Calculated properties

With DFT-LDA, we obtain for the (111) surface of NdPt3 (space group Pm-3m) (4.7 Å film) a net magnetic moment μ of 0.71 μB/atom.
Calculations on ordered In0.4Ga0.2Al0.4As (11-20) (space group R3m) (8.3 Å thin film) with PBEsol+D3(BJ) yield a valence band maximum below the vacuum level of 5.07 eV.
With MEAM (force field), we obtain for rock-salt niobium monocarbide (001) (space group Fm-3m) (13.5 Å thin film) a surface energy γ of 2.46 J m-2. As measured, NbC (Fm-3m) has a mean surface energy of 2.35 J/m².
With TPSS, we obtain for the neutral La self-interstitial in L12 lanthanum tristannide (space group Pm-3m) (32-atom supercell, La-rich conditions) (remark: doubtful: it includes the strain energy of another functional's geometry) a defect formation energy of 1.01 eV.
Calculations on the neutral O self-interstitial in ordered Na0.5Li0.5Ta0.5Nb0.5O3 (space group R3) (supercell size: 40 atoms) with DFT (PBEsol) yield a calculated maximum gap around the Fermi energy of 2.855 eV and a calculated energy gap between occupied and unoccupied states of 2.855 eV.
Calculations on a neutral missing In atom (site 2 of 3) in ordered In0.75Ga0.25Se0.5S0.5 (space group P3m1) ((0001)-oriented, in-plane biaxial strain of +1.5%, supercell size 32 atoms) with PBE+D3(BJ) (remark: doubtful: the moment doesn't fit the electron count, so bands are partly filled on this k-mesh) yield a net μ_spin per cell of 0.543 μB and a maximum local spin moment of 0.036 μB.
Calculations on Sr2PbO4-type cadmium orthostannate (010) (14.9 Å thin film) with DFT-LDA yield a valence band maximum below the vacuum level of 6.28 eV.
With MACE-MPA-0 (machine-learned potential), we obtain for As at the Si position (site 4 of 4) in ordered Zr0.5Ti0.5Si2 (space group Amm2) (1/20 substitution) a substitutional energy of 0.06 eV.
Calculations on ordered PbSe0.5Te0.5 (space group R-3m) with HSE06@PBE yield a calculated maximum gap around the Fermi energy of 0.791 eV and a calculated energy gap between occupied and unoccupied states of 0.791 eV. Experimentally, PbSe0.5Te0.5 (alloy, Fm-3m) has a band gap of 0.3 eV (300 K, optical gap).
Calculations on B at the Be position in alpha-beryllium iodide (x_B = 25%) with PBE+D3(BJ) (remark: doubtful) yield a net μ_spin per cell of 0.250 μB and a maximum local spin moment of 0.079 μB.
With DFT-LDA, we obtain for a sheet of BP (space group P63/mmc) (2 layers) an energy of cleavage of 0.17 J m-2.
Calculations on the (010) face of IrNiSi2 (iridium nickel silicide) (space group Pmc2_1) (17.9 Å thin film) with DFT (PBE) yield an average nearest-neighbor distance of 2.335 Å, a film thickness t from the outermost nuclear positions of 16.79 Å and a shortest interatomic distance d_min of 2.312 Å.
Calculations on TiNiGe2 (titanium nickel germanide) (space group Pmn2_1) with r2SCAN+rVV10 yield a density of states N(E) averaged over approximately EF ± 0.2 eV of 0.435 states/eV per atom.
With DFT (PBEsol), we obtain for the (10-11) surface of Rb2CO3 (space group P63/mcm) (4.1 Å film) an electron affinity χ of 0.75 eV.
Calculations on Al2B3P5 (010) (space group Cm) (6.8 Å thin film) with DFT-LDA (remark: doubtful: it includes the strain energy of another functional's geometry) yield a surface energy γ of 1.27 J m-2.
With DFT-LDA, we obtain for a two-dimensional structure of orthorhombic thallium(I) iodide (1L) a valence band maximum below the vacuum level of 5.47 eV. In experiments on TlI (Cmcm), the ionisation energy is 5.6 eV (p-type).
With DFT (PBEsol), we obtain for W at the Ta position in ordered Nb0.5Ta0.5Si (space group Pmm2) (1/8 substitution) a density of states N(E) averaged over approximately EF ± 0.4 eV of 0.415 states/eV per atom.
With DFT (PBEsol), we obtain for B at the N position in osbornite (titanium mononitride) (1/16 substitution) a substitutional energy of 2.84 eV.
Calculations on ordered In0.8Ga0.2P (space group Imm2) with PBEsol+D3(BJ) yield a calculated band-gap energy of 0.71 eV. Experimentally, In0.8Ga0.2P (alloy, F-43m) has a band gap of 1.54 eV (single crystal, 300 K, direct, absorption).
With PBE+D3(BJ), we obtain for a two-dimensional structure of HfSeTe (space group P2/m) (1L) an energy of cleavage of 0.46 J m-2.
With DFT (PBEsol), we obtain for a neutral Ta interstitial in Ta (space group Im-3m) (32-atom cell, from the pure elements) a defect formation energy of 7.07 eV.
With r2SCAN meta-GGA, we obtain for the (0001) surface of beta-Si3N4 (space group P63/m) (4.4 Å film) a valence band maximum below the vacuum level of 6.03 eV.
Calculations on TiSiN2O (space group Cc) with MACE-MPA-0+D3(BJ) (machine-learned potential) (remark: doubtful: it relaxed to a cell whose proportions differ from the given one's by over 8%) yield a formation energy from the elements of -1.77 eV/atom.
Calculations on silver copper sulfide (010) (space group Cmcm) (13.4 Å thin film) with HSE06 hybrid DFT yield a calculated lowest direct bandgap of 1.636 eV. Experimentally, bulk AgCuS (room-temperature orthorhombic (beta), Cmc21) has a band gap of 1.25 eV (powder, 300 K, diffuse reflectance).
Calculations on PtPdSi2 (platinum palladium silicide) (space group Pmc2_1) with DFT (PBE) yield a lattice parameter a of 3.568 Å, a b of 6.066 Å, a c of 5.618 Å, a ρ_calc of 9.767 g/cc, an average nearest-neighbor distance of 2.445 Å and a shortest interatomic distance d_min of 2.424 Å.
With DFT (PBE), we obtain for tantalum phosphide (space group I4_1md) a lattice parameter a of 3.338 Å, a c of 11.40 Å, a ρ_calc of 11.08 g/cc, an average nearest-neighbor distance of 2.532 Å and a mean P–neighbor distance (6 nearest neighbors) of 2.539 Å. Experiment gives it a = 3.32, c = 11.34 Å (body-centred tetragonal, non-centrosymmetric, single crystal, 300 K, x-ray diffraction) and a density of 11.15 g/cm³ (tetragonal).
Calculations on the (010) face of W2Mo intermetallic (space group Fmmm) (6.7 Å thin film) with DFT (PBEsol) yield a surface energy γ of 3.52 J m-2.
Calculations on the (001) surface of Ti2NbN3 (space group I4/mmm) (12.9 Å film) with DFT (PBEsol) yield a density of states N(E) averaged over approximately EF ± 0.2 eV of 0.477 states/eV per atom.
With DFT (PBE), we obtain for D019 WCo3 (space group P63/mmc) a density of states N(E) averaged over approximately EF ± 0.4 eV of 0.837 states/eV per atom, a spin polarization P close to the Fermi level of -6.24 % and a maximum local spin moment of 0.392 μB.
Calculations on substitutional Mn in niobium metal (space group Im-3m) (x_Mn = 6.25%) with DFT-LDA yield a lattice parameter a of 3.216 Å, a mean dopant-site bond length (CN = 8) of 2.733 Å and a relative change in volume per atom of -2.742 %.
With DFT-LDA, we obtain for a two-dimensional structure of Fe2PBr (space group P4mm) (3 monolayers) (remark: doubtful) a vacuum work function of 4.25 eV.
With HSE06 hybrid DFT, we obtain for ordered Sc0.5In0.5N (space group P4/mmm) a calculated band-gap energy of 1.25 eV.